* monoclinic Sr3BiAlO6 in P21/c, no. 14, temperature: 600 K: r²SCAN lattice thermal conductivity (κl) along [100] 2.2 W/(m·K), lattice thermal conductivity along the b axis 1.6 W/(m·K), phonon thermal conductivity parallel to c 2.3 W/(m·K)
* monoclinic K3GeSe3 in C2/m, no. 12, temperature: 300 K: r2SCAN+rVV10 lattice thermal conductivity (κl) along [100] 0.58 W/(m·K), lattice thermal conductivity along the b axis 0.49 W/(m·K), phonon thermal conductivity parallel to c 0.55 W/(m·K)
* rhombohedral Mg2P2Se6 in R-3, no. 148, temperature: 300 K: r2SCAN+rVV10 lattice thermal conductivity (κl) along [100] 6.6 W/(m·K), lattice thermal conductivity along the b axis 6.6 W/(m·K), phonon thermal conductivity parallel to c 1.2 W/(m·K)
* trigonal CaMg2Sb2 in P-3m1, no. 164, temperature: 300 K: r2SCAN+rVV10 lattice thermal conductivity (κl) along [100] 6.0 W/(m·K), lattice thermal conductivity along the b axis 6.0 W/(m·K), phonon thermal conductivity parallel to c 5.5 W/(m·K); vs measured: thermal conductivity = 4.55 W/(m K) (polycrystal, 295 K, laser flash)